Calculated properties

According to r2SCAN+rVV10, Pt4Te4SSe3 (Cm, monoclinic) has a volume of 23 Å³/atom.

According to optB88-vdW, Li3Zn (P-6m2) has a volume of 17 Å³/atom.

At the r2SCAN+rVV10+SOC level, ordered WSe1.25Te0.75 (P3m1, trigonal) shows a computed smallest direct gap of 0.353 eV.

According to PBEsol, La4N2S3 (C2/c, monoclinic) has a computed band gap of 1.6 eV.

According to HSE06, MgTiRu2 (P4/mmm, tetragonal) (fixed MgVRu2 cell) has a density of states within about 0.2 eV of the Fermi level of 0.602 states/eV per atom and a mean Fermi velocity of 5.648 10⁵ m/s.

In experiments on unstrained CoPt (P4/mmm), the volume is 13.34 Å³/atom (diffraction). According to optB88-vdW, L10 CoPt (under uniaxial strain of +1% in the [001] direction) has a volume of 14 Å³/atom.

According to r2SCAN, Pt2SnSiS2 (P21, monoclinic) has an electron effective mass of 0.24 m_e.

At the PBEsol level, CrFe4Pt (F-43m, cubic) (remark: doubtful) shows a volume of 12 Å³/atom.

At the PBEsol+DMFT level, Zr2TiS3H3Br3 (Cm) shows a largest lasting moment of a d shell in the paramagnet of 0.000 μB and a largest instantaneous moment of a d shell of 1.487 μB.

According to r2SCAN, GeSi5C5Sn (P3m1, trigonal) ((0001) biaxial strain, ε = -0.8%) has a lattice constant a of 3.217 Å, a lattice constant c of 16.65 Å, a density of 4.359 g/cm³, a mean distance to the nearest neighbour of 1.938 Å, a shortest distance from C to its first shell of neighbours of 1.832 Å and a longest distance from C to its first shell of neighbours of 2.199 Å.

According to PET-MAD-S 1.6+D3(BJ) (machine-learned potential), ordered Bi2Te0.5Se2.5 (Cm, monoclinic) (remark: without LO-TO splitting) has a highest zone-center phonon of 174 cm-1.

According to PBEsol, Ti3Mo3Si4 (Amm2, orthorhombic) has a bulk modulus of 198 GPa.

According to WC, Dy2CuAu (Fm-3m, cubic) ([110], [001] shear strain component = +3%) has a density of states within about 0.2 eV of the Fermi level of 8.229 states/eV per atom, a mean Fermi velocity of 0.402 10⁵ m/s, a spin polarisation near the Fermi level of -93.61 % and a largest spin moment on one atom of 4.700 μB.

According to r2SCAN, In2S2Se (I41md) has an electron effective mass of 0.28 m_e.

At the r2SCAN level, CdGa2PbAs4 (I-42m, tetragonal) (remark: without LO-TO splitting) shows a highest zone-center phonon of 236 cm-1.

In experiments on BaSnO3 (cubic perovskite, Pm-3m), the smallest direct gap is 3.57 eV (single crystal, 300 K, STEM-EELS). According to PBEsol, barium metastannate (Cmcm, orthorhombic) has a computed smallest direct gap of 1.891 eV.